SrGa2S4 (Fddd) by optB88-vdW -> cell volume per atom 23.7 Å³ per atom
orthorhombic strontium bismuth niobate (SrBi<sub>2</sub>Nb<sub>2</sub>O<sub>9</sub>) (Cmc2<sub>1</sub>) by revPBE -> cell volume per atom 15.0 Å³ per atom [experiment: volume = 13.53 Å³/atom (diffraction)]
rhombohedral sulphur (R-3) by MS2 -> cell volume per atom 27.7 Å³ per atom [experiment: volume = 23.56 Å³/atom (183 K, diffraction)]
monoclinic gold trichloride (AuCl<sub>3</sub>) (P2<sub>1</sub>/c) by revPBE (remark: it relaxed far from the starting structure) -> cell volume per atom 52.8 Å³ per atom [experiment: volume = 26.81 Å³/atom (diffraction)]
tetragonal CeK<sub>2</sub>O<sub>8</sub>P<sub>2</sub> (I4<sub>1</sub>/amd) by AM05 -> cell volume per atom 16.2 Å³ per atom [experiment: volume = 15.86 Å³/atom (diffraction)]
orthorhombic Ga<sub>2</sub>GeNa<sub>2</sub>S<sub>6</sub> (Fdd2) by B3LYP -> cell volume per atom 25.2 Å³ per atom [experiment: volume = 23.31 Å³/atom (293 K, diffraction)]
YNiAl2 (Cmcm) by MACE-MPA-0 (a learned potential that was trained on PBE), at its own relaxed structure and not DFT's -> cell volume per atom 17.8 Å³ per atom
antifluorite Rb2O (Fm-3m) by revTPSS -> cell volume per atom 26.1 Å³ per atom [experiment: volume = 25.52 Å³/atom (diffraction)]
half-Heusler HfPdSn (F-43m) by r2SCAN -> cell volume per atom 21.0 Å³ per atom [experiment: volume = 20.83 Å³/atom (diffraction)]
AlB2-type HfB2 (P6/mmm) by revPBE -> cell volume per atom 10.1 Å³ per atom [experiment: volume = 9.90 Å³/atom (diffraction)]
alpha-lithium nitride by r²SCAN0 -> cell volume per atom 10.7 Å³ per atom [experiment: volume = 11.36 Å³/atom (diffraction)]
θ-copper dialuminide by AM05 -> cell volume per atom 14.4 Å³ per atom [experiment: volume = 14.96 Å³/atom (diffraction)]
LiNaHSiB3O8 (P21/c, monoclinic) by r²SCAN, at 300 K with vibrations -> cell volume per atom 10.1 Å³ per atom [experiment: volume = 9.90 Å³/atom (298 K, diffraction)]
sursassite (Al<sub>3</sub>H<sub>3</sub>Mn<sub>2</sub>O<sub>14</sub>Si<sub>3</sub>) by r²SCAN+rVV10 -> cell volume per atom 9.0 Å³ per atom [experiment: volume = 9.33 Å³/atom (diffraction)]
InCl3 (C2/m) by SCAN -> cell volume per atom 27.5 Å³ per atom
C15 HfMo<sub>2</sub> by rev-vdW-DF2 -> cell volume per atom 17.8 Å³ per atom [experiment: volume = 17.90 Å³/atom (diffraction)]
BeSO4 (I-4) by HSE06 -> cell volume per atom 12.0 Å³ per atom [experiment: volume = 11.59 Å³/atom (diffraction)]
strontium hexaferrite (SrFe<sub>12</sub>O<sub>19</sub>) by LAK -> cell volume per atom 11.0 Å³ per atom [experiment: volume = 10.81 Å³/atom (293 K, diffraction)]
trigonal titanium dibromide (TiBr<sub>2</sub>) (P-3m1) by BEEF-vdW -> cell volume per atom 28.6 Å³ per atom
AgTe (Pnma) by vdW-DF-cx -> cell volume per atom 24.9 Å³ per atom [experiment: volume = 25.74 Å³/atom (diffraction)]
spinel MnFe2O4 (Fd-3m) by revPBE+D3 (remark: D3 may have made this false) -> cell volume per atom 10.7 Å³ per atom [experiment: volume = 10.96 Å³/atom (diffraction)]
orthorhombic silicon diselenide by LDA -> cell volume per atom 25.9 Å³ per atom [experiment: volume = 28.28 Å³/atom (diffraction)]
monoclinic CaO<sub>5</sub>Te<sub>2</sub> (P2<sub>1</sub>/c) by r²SCAN+rVV10 -> cell volume per atom 16.5 Å³ per atom [experiment: volume = 16.87 Å³/atom (293 K, diffraction)]
monoclinic sodium trititanate (Na<sub>2</sub>Ti<sub>3</sub>O<sub>7</sub>) (P2<sub>1</sub>/m) by LAK -> cell volume per atom 12.2 Å³ per atom [experiment: volume = 12.16 Å³/atom (diffraction)]